Calculated properties

[DFT (PBE)] tetragonal La5Si3 (I4/mcm): cell volume per atom = 28 Å^3/atom; vs measured: volume 28.05 Å³/atom (diffraction)
[DFT (r2SCAN)] tetragonal LiBeN (P4/nmm): cell volume per atom = 7 Å^3/atom; vs measured: LiBeN (P21/c): volume 8.58 Å³/atom (diffraction)
[our DFT code (PBE)] Pt(111)-supported Pd3Rh with an applied strain of +2% at 50 °C: d-band centre (ε_d) = -1.88 eV, minimum site-exchange energy with the second layer = -0.34 eV, CO adsorption energy E_ads = -2.20 eV, M–CO stretching frequency of atop CO = 517 cm^-1, C–O stretch frequency of on-top CO = 2014 cm^-1
[DFT (r2SCAN)] Li3CuSiS4 (Pnma): cell volume per atom = 17 Å^3/atom
[r2SCAN+rVV10] orthorhombic NaTh4Ni4 (Pmmn): net magnetic moment μ = 0.1 μB/atom
[VASP (PBEsol with hybrid band edges)] GaAs doped to 10^16.4 cm⁻³ with zinc, grown at 600 °C in 10^−1 bar of hydrogen with the anion chemical potential a fraction 0.2 of the way from the anion-poor to the anion-rich limit, and subsequently annealed at 400 °C: log₁₀ of the free-hole density n_h in cm⁻³ = 16.39, thermal ionisation energy of the acceptor = 0.0223 eV, log10 of the solid solubility limit in atoms/cm³ = 18.92, supersaturation in energy terms = -0.873 eV
[HSE (25% exact exchange in Si, 33% in Ge) defect energies in mass action] Si:Ga ([Ga] = 10^18.8 cm⁻³) grown at 950 °C (remark: an upper limit): log10 of the compensating charge concentration in cm⁻³ = 12
[DFT (r2SCAN)] PrCo2P2 (I4/mmm): heat of formation = -1.0 eV atom⁻¹
[r2SCAN+rVV10] orthorhombic CsBeBN2 (Fmmm): B = 87 GPa, modulus of rigidity (G) = 50 GPa, E-modulus = 126 GPa
[DFT (r2SCAN)] Pa2NiIn4Sb2 (I4/mmm): cell volume per atom = 24 Å^3/atom
[DFT (r2SCAN)] orthorhombic PrSmThAl4 (Imm2): mass density = 5.78 g/cm^3, E_compound − E_competing phases = 25 meV per atom, density of states at the Fermi level = 0.53 per eV per atom
[DFT (r2SCAN)] cubic CaRuCdH6 (F-43m): hydrogenic donor ionization energy E_D = 57.82 meV, donor Bohr radius = 6.2 Å, effective static dielectric constant seen by a point charge = 20.5
[DFT (r2SCAN)] cubic LuGa3 (Pm-3m): heat of formation = -0.5 eV atom⁻¹; vs measured: formation enthalpy -209 kJ/mol (high-temperature direct synthesis calorimetry)
[band alignment in G0W0 (on r2SCAN's bands)] TaON (C2/m), (110) surface: G0W0 ionization potential = 7.44 eV, E_vac − E_CBM (G0W0, most stable face) = 3.95 eV
[learned potential, on a structure that it relaxed and DFT didn't] MgCu4Sn (F-43m), (110) surface: ΔE_ads of H* (MLFF energy, MLFF-optimised geometry) = -0.23 eV, MLIP adsorption energy of CH3 (MLIP-relaxed structure) = 0.76 eV, ΔE_ads(H) − ΔE_ads(CH3) (MLIP energies, MLIP-relaxed geometry) = -0.99 eV
[r2SCAN+rVV10] ZnGaAsBr (P63/mmc): heat of formation = -0.5 eV atom⁻¹
[DFT (r2SCAN)] monoclinic NiPdO4 (P2/c): heat of formation = -0.6 eV atom⁻¹
[DFT (r2SCAN)] orthorhombic LaNiGe2 (Cmcm), (131) surface, spin polarisation off: specific surface energy = 1.1 J m-2
[r2SCAN+rVV10] tetragonal ZrSbH (P4/nmm): net magnetic moment μ = 0.0 μB/atom
[DFT (r2SCAN)] SmCoO3 (Pnma), (010) surface, no spin: specific surface energy = 1.7 J m-2
[DFT (r2SCAN)] tetragonal BaIr2GeSi (I4mm): cell volume per atom = 21 Å^3/atom
[rev-vdW-DF2] rhombohedral Zr2CBr2 (R-3m): cell volume per atom = 20 Å^3/atom
[our DFT code (PBEsol)] MoS2: monolayer MoS2 with 1 Mo, 1 O and 2 H added, structure c6f761: E − E_start = -2.23 eV
[optB86b-vdW] monoclinic PbTaF9 (C2/c): heat of formation = -2.7 eV atom⁻¹